Q: What does PW91 give for a sheet of WMoS4?
A: The computed smallest direct gap is 1.813 eV.

Task: estimate the PBE0 result for CdZnSi2O6 (space group R3) (+3% uniaxial strain along [1-100]).
Answer: computed smallest direct gap 5.627 eV

Q: What does HSE06@PBE give for ordered GeS₀.₂₅Se₀.₇₅ (space group No. 6)?
A: The computed smallest direct gap is 1.586 eV.

Task: estimate the DFT (LDA) result for ordered W₀.₅Mo₀.₅SSe (space group No. 6).
Answer: computed smallest direct gap 1.383 eV
In experiments on W0.5Mo0.5SSe (alloy, P63/mmc), the optical gap is 1.74 eV (nanostructure, UV-Vis absorbance).

Q: What does DFT (PBE) give for Pb6HgZnSe8 (space group P2/m)?
A: The computed smallest direct gap is 0.769 eV.

Task: estimate the HSE06@PBE result for NaSrP (space group No. 189) (under biaxial strain of +1% in the (0001) plane).
Answer: computed smallest direct gap 1.868 eV

Q: What does DFT (PBE) give for ScBN₂ (space group No. 33) (P = 5 GPa)?
A: The computed smallest direct gap is 1.915 eV.

Q: What does GW (G0W0 from PBE) give for BaAlGeH (space group P3m1)?
A: The computed smallest direct gap is 1.468 eV.

Task: estimate the DFT (PBEsol) result for GeSi2N4 (space group P21/m) (-0.5% biaxial strain in the (100) plane).
Answer: computed smallest direct gap 3.638 eV

Task: estimate the AM05 result for thenardite (Na2SO4) (space group Fddd) (+3% biaxial strain in the (001) plane, other dimensions held).
Answer: computed smallest direct gap 5.180 eV

Q: What does HSE06@PBE give for zinc blende BP?
A: The computed smallest direct gap is 4.326 eV.
In experiments on BP (F-43m), the smallest direct gap is 4.25 eV (film, photo- and electroreflectance).

Task: estimate the PBE+rVV10L result for CuPt-ordered Ga₀.₅Al₀.₅As.
Answer: computed smallest direct gap 0.712 eV

Q: What does PBE0@PBE give for Ga2AlP3 (space group P3m1) (-0.5% biaxial strain in the (11-20) plane)?
A: The computed smallest direct gap is 3.316 eV.

Q: What does hybrid DFT (HSE06) give for CaPbHfTiO6 (space group Pm) (at 6 GPa) (remark: doubtful: the cells may differ in a second way, such as a distortion that only some of them made, so their differences needn't come from the stated change)?
A: The computed smallest direct gap is 4.296 eV.

Q: What does DFT (PBE) give for Pb₃HgMgTe₅ (space group No. 160) (+2.4% [0001] uniaxial strain, lateral dimensions fixed) (remark: doubtful: the gap is so narrow that the bands may be crossed or inverted)?
A: The computed smallest direct gap is 0.672 eV.

Q: What does HSE06@PBE give for Zn4SnGeSi2N8 (space group P1)?
A: The computed smallest direct gap is 3.118 eV.

Task: estimate the PBE0 result for rock salt CaO (space group No. 225).
Answer: computed smallest direct gap 6.827 eV
Experiment gives CaO (Fm-3m) a smallest direct gap of 6.88 eV (NaCl type, single crystal, 2 K, direct gap at X point).

Task: estimate the DFT (r2SCAN) result for Sc2YInO6 (space group R3).
Answer: computed smallest direct gap 4.311 eV

Task: estimate the DFT (PBE) result for an isolated sheet of NbMo₂ReS₈.
Answer: computed smallest direct gap 1.142 eV

Task: estimate the DFT (PBE) result for WO3 (space group Pbca) (+2% uniaxial strain along [001]).
Answer: computed smallest direct gap 1.308 eV
Experiment gives unstrained WO3 (P21/c) a smallest direct gap of 3.5 eV (direct optical gap, photoelectrochemical).

Q: What does hybrid DFT (HSE06) give for Al5As2Sb3 (space group I-4m2) (+0.5% biaxial strain in the (001) plane)?
A: The computed smallest direct gap is 1.501 eV.

Q: What does HSE06@PBE give for ordered Hg₀.₅Zn₀.₅S (space group No. 156) (P = 2 GPa)?
A: The computed smallest direct gap is 1.519 eV.

Task: estimate the revPBE result for ordered AlAs₀.₅Sb₀.₅ (space group No. 115) (under biaxial strain of +1% in the (001) plane).
Answer: computed smallest direct gap 0.778 eV

Q: What does PW91 give for Zr3HfO8 (space group P-4m2) (on the lattice of Zr3TiO8)?
A: The computed smallest direct gap is 4.125 eV.